DFT results

α-tin monoxide (P4/nmm), two-dimensional crystal, 4 layers by PBE+D3 → calculated min. direct gap 1.822 eV; vs observed: bulk SnO (P4/nmm): smallest direct gap 2.5 eV
zincblende aluminum nitride by DFT (PBE) → calculated min. direct gap 4.212 eV; vs observed: AlN (F-43m): smallest direct gap 5.93 eV (film, spectroscopic ellipsometry)
ScTlS₂ (P6₃/mmc), (11-20) face, 7.5 Å film by DFT (r2SCAN) → calculated min. direct gap 2.085 eV
AgBiS₂ (silver bismuth sulfide) (R-3m), (11-20) face, 4.0 Å film by DFT (PBE) → calculated min. direct gap 1.483 eV
CdSe (cadmium selenide), film, in (10-10) orientation,, about 11 Å thick, with Te for the outermost Se by hybrid DFT (HSE06) → calculated min. direct gap 1.575 eV
TaIrS4 (Pmn21) by PBE0@PBE (remark: doubtful: the step to a band edge, which was taken from another method's bands, may not hold here) → calculated min. direct gap 1.763 eV
InS (indium monosulfide) (P6₃/mmc) by HSE06@PBE → calculated min. direct gap 1.553 eV; vs observed: InS (Pnnm): smallest direct gap 2.45 eV (single crystal, 290 K, electroreflectance)
Na₂ZnGeO₄ (C2/m), (010) face, 6.1 Å film by HSE06@PBE → calculated min. direct gap 4.166 eV
HfO2 (Pca21), (010) surface, 15.1 Å film by DFT (LDA) → calculated min. direct gap 3.461 eV; vs observed: bulk HfO2 (monoclinic, P21/c): smallest direct gap 5.61 eV (powder, 300 K, diffuse reflectance)
rocksalt strontium sulfide, (110) face, 8.5 Å film by DFT (PBE) → calculated min. direct gap 2.218 eV; vs observed: bulk SrS (NaCl type, Fm-3m): smallest direct gap 4.83 eV (single crystal, 2 K, direct gap at X point)
B2O3 (R-3c), sheet, 3 layers by HSE06@PBE → calculated min. direct gap 7.239 eV
GeSi5 (I-4m2), (100) surface, 5.9 Å film, hydrogen-capped by HSE06@PBE → calculated min. direct gap 2.201 eV